[SevenNet-0 (machine-learned potential)] RePt3 (P63/mmc, #194): lowest optical phonon at the zone centre (negative if imaginary) = -38.73 cm⁻¹
[r²SCAN+D3(BJ)] Cl (Cmce, #64) (remark: doubtful): volume = 26 Å³ per atom [observed: volume = 27.53 Å³/atom (22 K, diffraction)]
[DFT-LDA] CN (F-43m, #216): density of states within about 0.2 eV of the Fermi level = 0.585 states/eV per atom, mean Fermi velocity = 6.075 10⁵ m/s
[GW (G0W0@PBEsol)] In5Ga3Se7S (P3m1, #156): calculated smallest direct gap = 1.273 eV
[HSE06 hybrid DFT] ZnSiN2 (R3m, #160), at the lattice parameters of ZnGeN2: calculated band gap = 1.5 eV
[r²SCAN+D3(BJ)-ATM] BaSr2Lu2O6 (I4/mmm, #139): volume = 17 Å³ per atom
[r²SCAN+D4] CBrN (I4mm) (remark: doubtful): hole mass (harmonic mean over directions) = 1.581 m_e
[MACE-MPA-0 (machine-learned potential)] LuZrNO2 (Imma, #74): lowest optical phonon at the zone centre (negative if imaginary) = -190.3 cm⁻¹
[optPBE-vdW] Fe3Co2Ga3 (R3m, #160), at 3 GPa: net magnetic moment = 0.5 μB per atom
[r2SCAN meta-GGA] RuAg6Pd2 (Immm, #71), at the lattice parameters of RuPd2Pt6 (remark: doubtful): density of states within about 0.2 eV of the Fermi level = 0.573 states/eV per atom, largest spin moment on one atom = 1.769 μB
[optPBE-vdW] cubic perovskite BaFeO3, +1.2% [111] uniaxial strain: net magnetic moment = 0.7 μB per atom [observed: unstrained BaFeO3 (cubic perovskite, Pm-3m): saturation moment per atom = 0.7 μB (powder, in a saturating field, magnetisation)]
[LDA (VWN)] Re3Si (Fm-3m), on the lattice of Ti3Si: density of states within about 0.2 eV of the Fermi level = 0.949 states/eV per atom